Computed values

* manganese palladium nickel germanide (MnPdNiGe) (#216): PET-OMat-S (machine-learned potential) C11 121.8 GPa, C12 140.8 GPa, C44 47.34 GPa
* indium gallium arsenide (InGa$_2$As$_3$) (#44), +4.5% strain along [001], no Poisson relaxation: GFN1-xTB (tight binding) (remark: without LO-TO splitting) top zone-centre optical mode 231 cm-1
* Ge$_3$Si$_3$N$_8$ (#5): MACE-MPA-0 (machine-learned potential) min. optical phonon freq. at Γ (imag. as negative) 173.7 cm-1
* vacancy-ordered double perovskite potassium hexachlorotitanate, under uniaxial strain of -0.8% in the [110] direction: PET-OMAD-S (machine-learned potential) volume per atom 25 A^3/atom; vs expt.: unstrained K2TiCl6 (Fm-3m): volume 26.08 Å³/atom (diffraction)
* cubic SrNbO$_3$: r2SCAN volume per atom 13 A^3/atom; vs expt.: SrNbO3 (Pnma): volume 13.07 Å³/atom (diffraction)
* lutetium scandate (#160), fixed InScO$_3$ cell: HSE06 calculated bandgap 4.8 eV
* B2 RuTa (Pm-3m): LDA (remark: without LO-TO splitting) top zone-centre optical mode 142 cm-1
* Ta3V7Ge6 (P-62m): SCAN (remark: doubtful: it includes the strain energy of another functional's geometry) E$_{form}$ -0.4 eV atom⁻¹
* Ta3V3C2N (P3): SevenNet-l3i5 (machine-learned potential) C44 93.13 GPa, ν$_{VRH}$ 0.353, v$_L$ (polycrystal) 5.793 km/s, polycrystalline transverse sound velocity 2.758 km/s, Debye temperature from elastic wave velocities 399.2 K
* rock-salt rubidium fluoride: PBE+D4 electron effective mass m* 0.48 m0
* Mg$_2$ZrGeO$_6$ (#146): SevenNet-0 (machine-learned potential) C44 63.22 GPa, ν$_{VRH}$ 0.284, v$_L$ (polycrystal) 7.058 km/s, polycrystalline transverse sound velocity 3.876 km/s, Debye temperature from elastic wave velocities 578.2 K
* molybdenum vanadium telluride (MoVTe$_4$) (#187), +1.5% (0001) biaxial strain: rev-vdW-DF2 lattice constant a 3.612 Å, c lattice constant 13.60 Å, mass per unit volume 7.101 g/cm^3, mean nearest-neighbour distance 2.727 Å, shortest Te nearest-neighbour distance 2.708 Å, longest Te–neighbour distance in the first coordination sphere 2.745 Å
* TaW$_3$Si$_3$Ge (#25), -2.4% (100) biaxial strain: r2SCAN electronic DOS in a window of about ±0.2 eV centered on the Fermi energy 0.512 states/eV per atom
* rhombohedral indium monoselenide, under uniaxial strain of -3% in the [0001] direction: PBE+D3(BJ) min. optical phonon freq. at Γ (imag. as negative) 40.22 cm-1
* Li2CaSi (Fm-3m): PBE volume per atom 18 A^3/atom
* SnGeO2 (Pmc21): SCAN calculated minimum direct band gap 1.895 eV
* Ru3O (P-31c): PBEsol volume per atom 12 A^3/atom
* Zr-Os-Co compound Zr$_2$OsCo$_3$ (#166): MACE-MPA-0 (machine-learned potential) E$_{form}$ -0.3 eV atom⁻¹
* Sn$_2$Si$_3$Ge$_5$ (#119), -1.2% (001) biaxial strain: GFN1-xTB (tight binding) volume per atom 25 A^3/atom
* ZrSnS4, sheet: HSE06 E$_{vac}$ − E$_{CBM}$ 6.1 eV
* orthorhombic calcium bromide, +2.4% (100) biaxial strain: PBEsol hole eff. mass (directional harmonic avg.) 0.822 m0, strain energy per atom 3.381 meV per atom, average in-plane stress (tensile positive) 0.734 GPa
* tungsten molybdenum sulfide (WMo$_2$S$_6$), nanosheet, biaxially strained in plane by +3.6%: PBE E$_{vac}$ − E$_{CBM}$ 4.8 eV
* Ru3Ir (P-3m1), +1% biaxial strain in the (11-20) plane: PBEsol volume per atom 14 A^3/atom
* sodium zinc telluride (Na$_2$Zn$_3$Te$_4$) (#215), +1% (111) biaxial strain: MACE-MPA-0 (machine-learned potential) volume per atom 32 A^3/atom
* PbGeCSe (P3m1): r2SCAN+rVV10 electronic DOS in a window of about ±0.2 eV centered on the Fermi energy 0.351 states/eV per atom, average electron speed at the Fermi level 8.071 10⁵ m/s
* vanadium nitride (#194), (0001) in-plane biaxial strain of -3%, no out-of-plane cell relaxation: GFN1-xTB (tight binding) strain energy per atom 8.218 meV per atom, average in-plane stress (tensile positive) -8.406 GPa
* EuH2 (Pnma), +1.5% biaxial strain in the (001) plane: SCAN largest single-site spin moment (m$_{max}$) 6.616 μB
* ScInN2 (Imma): PBEsol E$_{form}$ -0.9 eV atom⁻¹
* Bi$_4$AsTe$_4$I (#12), +2% (100) biaxial strain: HSEsol (remark: doubtful: the step to a band edge, which was taken from another method's bands, may not hold here) calculated bandgap 0.0 eV
* In3AlB2N6 (Cm), at 5 GPa: r2SCAN electron effective mass m* 0.25 m0
* TaW6Mo (R-3m): PBEsol volume per atom 16 A^3/atom
* ordered W0.5Mo0.5P1.5As0.5 (Cm): r2SCAN lattice constant a 11.33 Å, b 3.198 Å, c lattice constant 5.075 Å, mass per unit volume 8.083 g/cm^3, mean nearest-neighbour distance 2.305 Å, ∠(a, c) of the conventional cell 90.85 degrees